1. W3MoS8 (space group P-6m2), +1% uniaxial strain along [1-100], other dimensions held: CHGNet 0.3.0+D3(BJ) (machine-learned potential) energy relative to the unstrained cell 0.866 meV/atom, uniaxial stress, positive in tension 1.526 GPa
2. B2 AgCd: DFT (PBEsol) density of states within about 0.2 eV of the Fermi level 0.249 states/eV per atom, mean Fermi velocity 14.60 10⁵ m/s, shear modulus (Hill average) 21.42 GPa, Young's modulus (Hill average) 59.97 GPa, elastic constant C11 103.8 GPa, elastic constant C12 98.22 GPa
3. WSSe (space group R3m, rhombohedral): GFN1-xTB (tight binding) elastic constant C33 82.17 GPa, elastic constant C44 21.98 GPa, Poisson's ratio (Hill average) 0.202
4. ordered PtGe0.5Si0.5 (space group Pmn21, orthorhombic), +1% (010) biaxial strain: DFT (PBEsol) longest distance from Pt to its first shell of neighbours 3.017 Å, strain normal to the (010) plane -1.110 %
5. ordered In0.2Ga0.8Sb (space group R3m, rhombohedral), -1.5% [0001] uniaxial strain: DFT (PBEsol) calculated band gap 0.00 eV
6. TiGeO4 (space group F-43m, cubic), at 1.5 gigapascals: BLYP volume 23.4 Å³ per atom
7. AlScMgO4 (space group R3m, rhombohedral), +1% (0001) biaxial strain: DFT (PBE) strain normal to the (0001) plane -0.852 %
8. GaCu3Ni3Ta (space group Pmmm, orthorhombic): DFT (PBEsol) density of states within about 0.2 eV of the Fermi level 0.953 states/eV per atom
9. Al3PAs2 (space group P3m1, trigonal): DFT (PBE) energy of formation -0.53 eV per atom
10. Ga2PtRu (space group P4/mmm, tetragonal): PET-OMat-S (machine-learned potential) elastic constant C44 54.29 GPa, Poisson's ratio (Hill average) 0.352, longitudinal speed of sound in a polycrystal 4.582 km/s, transverse speed of sound in a polycrystal 2.192 km/s, elastic Debye temperature 301.2 K
11. ordered Sc0.5Al0.5N (space group R-3m, rhombohedral), +3% axial strain along [11-20] at fixed cross-section: DFT (r2SCAN) (remark: doubtful) mean electron mass 0.40 electron masses
12. FeScGe (space group P-62m, hexagonal), ferromagnetic (0001) sheets with alternating magnetization: DFT (PBE) volume 16.1 Å³ per atom
13. InSbTe3 (space group Amm2, orthorhombic): SevenNet-l3i5 (machine-learned potential) volume 36.3 Å³ per atom
14. B4N3P (space group Cm, monoclinic), +1.5% (001) biaxial strain: optB88-vdW mean electron mass 0.45 electron masses
15. L10 FeNi (space group P4/mmm, tetragonal), (001) biaxial strain, ε∥ = +1%, ε⊥ = 0: DFT (r2SCAN) density of states within about 0.2 eV of the Fermi level 0.646 states/eV per atom, mean Fermi velocity 4.735 10⁵ m/s, spin polarisation near the Fermi level -54.73 %, largest spin moment on one atom 2.947 μB, energy relative to the unstrained cell 2.184 meV/atom, mean in-plane stress, positive in tension 3.820 GPa [measured: unstrained Fe0.5Ni0.5 (alloy, Fm-3m): ordered moment 2.6 μB (for Fe, neutron diffraction and magnetometry)]
16. SnBiSbTe4, sheet: HSE06@PBE ionization potential 4.93 eV
17. V2TiHfO8 (space group Cmm2, orthorhombic), +2% (010) biaxial strain: DFT (PBEsol) density of states within about 0.4 eV of the Fermi level 0.373 states/eV per atom, spin polarisation near the Fermi level 91.90 %, largest spin moment on one atom 1.068 μB, energy relative to the unstrained cell 14.47 meV/atom, mean in-plane stress, positive in tension 10.84 GPa
18. Pt2SrCaO6 (space group P-6m2, hexagonal): MACE-MPA-0 (machine-learned potential) volume 14.2 Å³ per atom
19. WTa4S8 (space group P-3m1, trigonal): PBE+D3(BJ) energy of formation -1.01 eV per atom
20. trigonal Te, -0.75% (0001) biaxial strain: PBE+D3(BJ) energy relative to the unstrained cell 0.513 meV/atom, mean in-plane stress, positive in tension -0.325 GPa
21. GaLi3 (space group Fm-3m, cubic): DFT-LDA lowest optical phonon at the zone centre (negative if imaginary) 214.9 cm⁻¹
22. ordered Hf0.5Ti0.5N (space group P-6m2, hexagonal): PET-OMAD-S (machine-learned potential) lowest optical phonon at the zone centre (negative if imaginary) 184.2 cm⁻¹
23. NbYPb2O6 (space group Fm-3m, cubic): DFT (PBEsol) volume 14.4 Å³ per atom
24. MgTe (space group Fm-3m, cubic), +0.5% (001) biaxial strain: GW (G0W0 from PBE) calculated smallest direct gap 3.097 eV [measured: unstrained MgTe (zincblende, F-43m): band gap 3.4 eV (direct, low temperature)]
25. TiSiS2 (space group Pmm2, orthorhombic), +1.5% axial strain along [100] at fixed cross-section: PBE+D3(BJ) density of states at the Fermi level 0.189 states/eV per atom, mean Fermi velocity 4.303 10⁵ m/s, energy relative to the unstrained cell 1.652 meV/atom, uniaxial stress, positive in tension 2.231 GPa
26. TiSi (space group Cmmm), at 7.5 GPa: DFT (PBE) volume 13.9 Å³ per atom
27. TaNbMo4P6 (space group Cm), -4.5% biaxial strain in the (100) plane, other dimensions held: DFT (r2SCAN) energy relative to the unstrained cell 115.9 meV/atom, mean in-plane stress, positive in tension -30.66 GPa
28. ordered Sn0.25Si0.75O2 (space group Immm, orthorhombic): DFT (r2SCAN) (remark: doubtful: two programs disagree under PBEsol) lowest optical phonon at the zone centre (negative if imaginary) -48.02 cm⁻¹
29. cubic perovskite SnSrO3: DFT (PBE) calculated band gap 0.96 eV [measured: SnSrO3 (Pnma): band gap 3.9 eV (powder, 295 K, UV-Vis-NIR reflectance)]
30. Hg6ZnS7 (space group I-4m2), at 2 GPa: DFT-LDA lattice constant a 4.016 Å, lattice constant c 40.31 Å, density 7.626 g/cm³, mean distance to the nearest neighbour 2.459 Å, shortest distance from Zn to its first shell of neighbours 2.317 Å, longest distance from Zn to its first shell of neighbours 2.317 Å
31. InAl2Sb3 (space group P3m1): DFT (PBEsol) volume 31.0 Å³ per atom
32. Au (space group I4/mmm, tetragonal): DFT (PBEsol) elastic constant C44 45.01 GPa